Simulation summary

We ran PBEsol on a Ru_Ta center in M-type GdO4Ta (C2/c, #15) (1 in every 4 substituted) and found that its calculated widest gap near the Fermi level is 0.917 eV and its calculated gap between filled and empty levels is 0.277 eV.

When a Sn_Mg center in zincblende MgTe (1 in every 27 substituted) is calculated with DD-r²SCANH, the calculated widest gap near the Fermi level is 2.554 eV and the calculated gap between filled and empty levels is 2.554 eV. Measurements on undoped MgTe (F-43m) find a band gap of 3.5 eV (quoted in the Experimental column of Table 1).

When HfO4Si (I41/amd, #141) is calculated with HSE06, the calculated widest gap near the Fermi level is 7.206 eV and the calculated gap between filled and empty levels is 7.206 eV. When HfO4Si (amorphous) is measured, the band gap is 6.0 eV.

We ran HSE06 on C2MgO6Sr (R-3, #148) and found that its calculated widest gap near the Fermi level is 7.101 eV and its calculated gap between filled and empty levels is 7.101 eV.

When a neutral Al-on-Ga antisite in GaAl3N4 (I-42m) (40-atom cell) is calculated with LDA, the calculated widest gap near the Fermi level is 3.313 eV and the calculated gap between filled and empty levels is 3.313 eV. Experimentally, Al0.75Ga0.25N (alloy, wurtzite, P63mc) has a band gap of 5.25 eV (film, 300 K, deep-UV photoluminescence).

When an In_Ga center (site 2 of 2) in gallium aluminum phosphide Ga4Al3P7 (Imm2, #44) (1 in every 8 substituted) is calculated with HSE06, the calculated widest gap near the Fermi level is 2.250 eV and the calculated gap between filled and empty levels is 2.250 eV.

When a Cu_i⁰ center in As5Ga6InP2 (Imm2, #44) (28 atoms per supercell) is calculated with r2SCAN, the calculated widest gap near the Fermi level is 0.638 eV and the calculated gap between filled and empty levels is 0.000 eV.

When As2Cl9Cs3 (P-3m1, #164) is calculated with mBJ, the calculated widest gap near the Fermi level is 3.191 eV and the calculated gap between filled and empty levels is 3.191 eV.

When S5SeZn6 (Cm, #8) is calculated with HSE06, the calculated widest gap near the Fermi level is 2.679 eV and the calculated gap between filled and empty levels is 2.679 eV.

We ran HSE06 on a Br_Te center in chalcopyrite AgInTe2 (1 in every 16 substituted) and found that its calculated widest gap near the Fermi level is 0.790 eV and its calculated gap between filled and empty levels is 0.000 eV. Measurements on undoped AgInTe2 (chalcopyrite, I-42d) find a band gap of 0.96 eV.

When a Si_P center in AlHPRb (P63mc, #186) (1 in every 18 substituted) is calculated with r2SCAN, the calculated widest gap near the Fermi level is 1.118 eV and the calculated gap between filled and empty levels is 1.118 eV.

We ran HSE06 on Sn substituting for Si in AlSiCN (P3m1) (1 in 18) and found that its calculated widest gap near the Fermi level is 4.265 eV and its calculated gap between filled and empty levels is 4.265 eV.

We ran HSE06 on a Se_Bi center in rhombohedral Bi2Te3 (R-3m, #166) (1 in every 14 substituted) and found that its calculated widest gap near the Fermi level is 0.942 eV and its calculated gap between filled and empty levels is 0.000 eV. In the lab, undoped Bi2Te3 (rhombohedral tetradymite, R-3m) shows a band gap of 0.13 eV (earlier experiments).

We ran r2SCAN on a Ba_i⁰ center in NaBaHgBi intermetallic (F-43m, #216) (32 atoms per supercell) and found that its calculated widest gap near the Fermi level is 0.705 eV and its calculated gap between filled and empty levels is 0.000 eV.

When Ge5SeSnTe5 (Pm, #6) is calculated with r²SCAN+rVV10, the calculated widest gap near the Fermi level is 0.543 eV and the calculated gap between filled and empty levels is 0.543 eV.

When an As_Bi center in bismuth indium sulfide BiInS3 (Pnma, #62) (1 in every 8 substituted) is calculated with GW (G0W0 from PBE), the calculated widest gap near the Fermi level is 2.084 eV and the calculated gap between filled and empty levels is 2.084 eV. When BiInS3 (Pnma) is measured, the band gap is 1.3 eV (film, 500 nm, optical absorption).